When Sn2Si4C5Ge (Cm) (+2.25% shear strain between [010] and [100]) is calculated with rev-vdW-DF2, the theoretical band gap is 0.0 eV.
We ran DFT-PBE on Fe₃Ni₃Pt₂ (Pmmm) ((010) plane strained biaxially by -0.5%) and found that its DOS within ~0.2 eV of E_F is 0.648 states/eV per atom, its spin polarisation near the Fermi level is -44.91 % and its largest local magnetic moment (spin contribution) is 2.930 μB.
When a two-dimensional crystal of ordered WS₁.₅Se₀.₅ (ε_biax = +2% in plane) is calculated with hybrid DFT (HSE06), the theoretical direct band gap is 1.979 eV.
When a two-dimensional crystal of NbSe₂ (ε_biax = -1.2% in plane) is calculated with SevenNet-0 (machine-learned potential) (remark: without LO-TO splitting), the top zone-centre optical mode is 274 cm⁻¹.
When ordered NaTa₀.₅Nb₀.₅O₃ (P4/mmm) (-4.5% strain applied along the [100] axis) is calculated with DFT-PBE (remark: doubtful), the conduction-band effective mass is 0.40 m_0.
We ran DFT-PBEsol on ordered Hf₀.₅Zr₀.₅O₂ (Pc) ((001) plane strained biaxially by -1%) and found that its elastic strain energy is 3.482 meV per atom and its mean in-plane normal stress in the tension-positive convention is -4.855 GPa.
When BiGeS₄Sb (Cm) is calculated with DFT-PBEsol, the theoretical band gap is 0.2 eV.
When Al₂Ba₃Si₂ (Immm) ((100) plane strained biaxially by -1.5%) is calculated with MS2, the DOS within ~0.2 eV of E_F is 0.415 states/eV per atom.
We ran DFT (r2SCAN) on BeTeO4 (I-4) (+3.6% shear strain between [100] and [001]) and found that its lowest zone-center optical phonon frequency (negative if imaginary) is 157.0 cm⁻¹, its average high-frequency dielectric constant is 2.862 and its n_avg (long-wavelength limit, mean over directions) is 1.692.
When La₄O₁₂Ti₃ (R-3) ((0001) plane strained biaxially by -0.75%) is calculated with DFT-PBEsol, the conduction-band effective mass is 1.63 m_0.
When L10 NiFe (P4/mmm) (at 6 GPa) is calculated with DFT-PBEsol, the volume is 10 A^3/atom. As measured, NiFe (P4/mmm) at ambient pressure has a volume of 11.49 Å³/atom (diffraction).
We ran DFT (LDA) on BiS₄SbSn (R3m) (remark: doubtful: it includes the strain energy of another functional's geometry) and found that its formation enthalpy is -0.4 eV/atom.